Calculations on orthorhombic Ir1 Mg1 Rh2 (Imm2) with r2SCAN yield a volume of 14.2 Å³/atom. Calculations on tetragonal Na4 O4 Ru1 (I4/m) with r2SCAN yield a volume of 13.1 Å³/atom. Experimentally, NdPt3 (Pm-3m) has a volume of 16.72 Å³/atom (diffraction). With LDA, we obtain for NdPt3 (Pm-3m) a volume of 17.3 Å³/atom. With r2SCAN, we obtain for rhombohedral La3 Rh2 (R-3) a volume of 26.5 Å³/atom. Calculations on monoclinic La1 Lu8 O32 Y7 (Cm) with r2SCAN yield a volume of 12.7 Å³/atom. As measured, Ag3 Cu1 S2 (I41/amd) has a volume of 18.41 Å³/atom (diffraction). With HSE06, we obtain for tetragonal Ag3 Cu1 S2 (I41/a) a volume of 19.9 Å³/atom. With HSE06+D3, we obtain for orthorhombic Ga1 P1 S2 Se2 (P222) a volume of 25.6 Å³/atom. Experimentally, InS (Pnnm) has a volume of 23.29 Å³/atom (diffraction). Calculations on tetragonal indium monosulfide (I4/mmm) with r2SCAN yield a volume of 22.3 Å³/atom. With r2SCAN, we obtain for monoclinic S2 Sc3 Si1 (C2/m) a volume of 18.7 Å³/atom. With PBE0, we obtain for YbF2 (Fm-3m) (no spin) a volume of 14.8 Å³/atom. With r²SCAN+rVV10, we obtain for orthorhombic As3 Ba3 Pd2 (Cmcm) a volume of 27.1 Å³/atom. With rev-vdW-DF2, we obtain for monoclinic Pt1 Se4 (P21/c) a volume of 22.4 Å³/atom. With r2SCAN, we obtain for tetragonal Ba3 O8 Ti3 (P4/mmm) a volume of 13.9 Å³/atom. Calculations on tetragonal Ga1 K1 Te2 (I4/mcm) with r²SCAN+rVV10 yield a volume of 31.5 Å³/atom. Calculations on CdMn15O4F24 (Cm) with r²SCAN+U yield a volume of 12.2 Å³/atom. With r2SCAN, we obtain for PrInO3 (Pnma) a volume of 13.9 Å³/atom. Calculations on orthorhombic Pd1 S1 Se1 (P212121) with r²SCAN+rVV10 yield a volume of 20.6 Å³/atom. With r²SCAN+rVV10, we obtain for MnTa4C2S4 (P2/m) a volume of 15.2 Å³/atom. With r²SCAN+rVV10, we obtain for Sc3P2 (Pnma) a volume of 18.8 Å³/atom. Calculations on cubic Fe5 Ti1 (F-43m) with r2SCAN yield a volume of 12.7 Å³/atom. With r2SCAN, we obtain for tetragonal Cu1 Fe1 O3 S1 Sr2 (P4/nmm) a volume of 14.8 Å³/atom. Experiment gives Y2Ge2O7 (P41212) a volume of 13.02 Å³/atom (diffraction). With HSE06, we obtain for pyrochlore yttrium pyrogermanate a volume of 11.0 Å³/atom. With r2SCAN, we obtain for monoclinic Ca2 Ir1 Ni1 O6 (P21/c) a volume of 11.2 Å³/atom. In experiments on Al2 Ca3 N4 (P212121), the volume is 13.71 Å³/atom (293 K, diffraction). Calculations on orthorhombic Al2 Ca3 N4 (P212121) with r2SCAN yield a volume of 13.6 Å³/atom.